{"formula": "thallium gallium diselenide", "sg": "I4/mcm, no. 140", "xc": "GGA-PBEsol", "atomic volume [Å³/atom]": 25.3, "lab value": "volume = 26.01 Å³/atom (diffraction)"}
{"formula": "Ni3CdN", "sg": "Pm-3m", "case": "+3% biaxial strain in the (001) plane", "xc": "SevenNet-l3i5 (machine-learned potential)", "atomic volume [Å³/atom]": 11.8, "lab value": "unstrained Ni3CdN (Pm-3m): volume = 11.40 Å³/atom (diffraction)"}
{"formula": "Li2CuP", "sg": "P63/mmc, no. 194", "xc": "GGA-PBEsol", "atomic volume [Å³/atom]": 13.1, "lab value": "volume = 13.67 Å³/atom (150 K, diffraction)"}
{"formula": "YMg", "sg": "R-3m, no. 166", "xc": "PET-OMAD-S (machine-learned potential)", "atomic volume [Å³/atom]": 26.5, "lab value": "YMg (Pm-3m): volume = 27.37 Å³/atom (diffraction)"}
{"formula": "tetragonal BaO2", "sg": "I4/mmm", "case": "+1.2% biaxial strain in the (001) plane", "xc": "GGA-PBEsol", "atomic volume [Å³/atom]": 16.3, "lab value": "unstrained BaO2 (I4/mmm): volume = 16.33 Å³/atom (diffraction)"}
{"formula": "KLaS2", "sg": "R-3m", "xc": "PET-OMAD-S (machine-learned potential)", "atomic volume [Å³/atom]": 28.3, "lab value": "volume = 28.79 Å³/atom (300 K, diffraction)"}
{"formula": "KCdSb", "sg": "P4/nmm, no. 129", "xc": "PET-OMAD-S (machine-learned potential)", "atomic volume [Å³/atom]": 31.0}
{"formula": "In2AlP2As", "sg": "I-4m2, no. 119", "xc": "r²SCAN", "atomic volume [Å³/atom]": 24.6}
{"formula": "zinc blende gallium phosphide", "xc": "PET-OMAD-S+D3(BJ) (machine-learned potential)", "atomic volume [Å³/atom]": 19.5, "lab value": "volume = 20.24 Å³/atom (diffraction)"}
{"formula": "osbornite (titanium nitride)", "case": "-3.6% uniaxial strain parallel to [110]", "xc": "GFN1-xTB (tight binding)", "atomic volume [Å³/atom]": 9.0, "lab value": "unstrained TiN (Fm-3m): volume = 9.49 Å³/atom (diffraction)"}
{"formula": "delafossite copper scandium oxide", "sg": "R-3m, no. 166", "xc": "LDA", "atomic volume [Å³/atom]": 12.1, "lab value": "volume = 12.75 Å³/atom (diffraction)"}
{"formula": "K3AuO", "sg": "Pm-3m", "xc": "GGA-PBEsol", "atomic volume [Å³/atom]": 28.2, "lab value": "volume = 28.78 Å³/atom (diffraction)"}
{"formula": "lithium zinc nitride", "sg": "F-43m, no. 216", "xc": "LDA", "atomic volume [Å³/atom]": 9.2, "lab value": "volume = 9.67 Å³/atom (diffraction)"}
{"formula": "ordered RuGe0.25Si0.75", "sg": "R3, no. 146", "xc": "LDA", "atomic volume [Å³/atom]": 13.0}
{"formula": "NaInSe2", "sg": "R-3m, no. 166", "case": "under biaxial strain of +1.2% in the (0001) plane", "xc": "PBE+rVV10L", "atomic volume [Å³/atom]": 24.7, "lab value": "unstrained NaInSe2 (R-3m): volume = 23.79 Å³/atom (diffraction)"}
{"formula": "BN", "sg": "F-43m", "case": "-3% biaxial strain in the (001) plane", "xc": "GGA-PBE", "atomic volume [Å³/atom]": 5.7, "lab value": "unstrained BN (F-43m): volume = 5.91 Å³/atom (diffraction)"}
{"formula": "zinc blende ZnS", "sg": "F-43m, no. 216", "case": "12 GPa", "xc": "CHGNet 0.3.0 (machine-learned potential)", "atomic volume [Å³/atom]": 17.9, "lab value": "ZnS (F-43m) at ambient pressure: volume = 20.51 Å³/atom (diffraction)"}
{"formula": "MgCdS2", "sg": "P3m1", "case": "+1.5% uniaxial strain along [0001]", "xc": "GGA-PBEsol", "atomic volume [Å³/atom]": 23.8}
{"formula": "calcite-type gallium borate", "xc": "PET-OMat-S (machine-learned potential)", "atomic volume [Å³/atom]": 8.9, "lab value": "volume = 8.53 Å³/atom (100 K, diffraction)"}
{"formula": "GaBAs2", "sg": "P-4m2, no. 115", "case": "under biaxial strain of +1% in the (001) plane", "xc": "MS2", "atomic volume [Å³/atom]": 18.0}
{"formula": "Al3P2Sb", "sg": "P3m1, no. 156", "xc": "LDA", "atomic volume [Å³/atom]": 22.6}
{"formula": "CuAu-ordered Ga0.5Al0.5N", "case": "under biaxial strain of +2.4% in the (001) plane", "xc": "LAK", "atomic volume [Å³/atom]": 11.4}
{"formula": "ordered Mg0.5Zn0.5O", "sg": "R-3m, no. 166", "case": "under biaxial strain of -1.5% in the (11-20) plane", "xc": "rigid-ion Morse (force field)", "atomic volume [Å³/atom]": 9.1}
{"formula": "zinc blende aluminum arsenide", "sg": "F-43m, no. 216", "xc": "LDA", "atomic volume [Å³/atom]": 22.5, "lab value": "volume = 22.67 Å³/atom (diffraction)"}